formula, symmetry, case, measured, theory, remark, result
CeLaTe6, -, "2D slab, both in-plane lattice constants changed by +1%", -, DFT-PBEsol, doubtful, net magnetization 0.1 μB/atom
Ti2NbN3, "I4/mmm, tetragonal", +2.25% equibiaxial strain in (001), -, LAK, -, N(E) within ~0.2 eV of E_F 0.454 states/eV per atom
VSn3S4Se4, P-3m1, -3% uniaxial strain along [1-100], -, DFT (LDA), -, net magnetization 0.1 μB/atom
Al2AsP, "P3m1, trigonal", -, -, PBE+D3, -, mean atomic volume 22 Å3/atom
TaInPBr, -, 2D slab, -, DFT-PBE, -, average nearest-neighbor distance 2.574 Å; distance between the outermost atomic planes 6.037 Å; length of lattice vector a 3.376 Å; average distance from the Br site to its 3 nearest neighbors 2.699 Å
PtNi3Ge4, "Pm, monoclinic", +3% equibiaxial strain in (001), -, DFT-PBE, -, mean atomic volume 15 Å3/atom
IrSi, "P2_13, cubic", -, IrSi (Pnma): volume = 13.99 Å³/atom (diffraction), SevenNet-0 (machine-learned potential), -, mean atomic volume 14 Å3/atom
Ga2TeSe, "Pbcm, orthorhombic", -, -, PET-MAD-S 1.6 (machine-learned potential), -, enthalpy of formation -0.4 eV per atom
Pb2TiRuO6, Pmm2, -1.6% biaxial strain in the (001) plane, -, vdW-DF-cx, "doubtful: the k-mesh, or the interpolation on it, may be too coarse", N(E) within ~0.2 eV of E_F 0.401 states/eV per atom; degree of spin polarisation around E_F 6.39 %
FeCo6Ni, "Pm, monoclinic", -, -, DFT-PBEsol, -, degree of spin polarisation around E_F -68.82 %; maximum atom-resolved spin moment 2.437 Bohr magnetons
In2GaAl2As5, "R3m, rhombohedral", -1% equibiaxial strain in (11-20), -, DFT-PBEsol, -, length of lattice vector a 4.106 Å; c-axis length 50.11 Å; crystallographic density D_x 4.915 g/cm3; average nearest-neighbor distance 2.472 Å; minimum first-shell distance around Ga 2.428 Å; maximum distance from Ga to its first-shell neighbors 2.502 Å
In2Ga3N5, "C2, monoclinic", -, -, vdW-DF, -, mean atomic volume 14 Å3/atom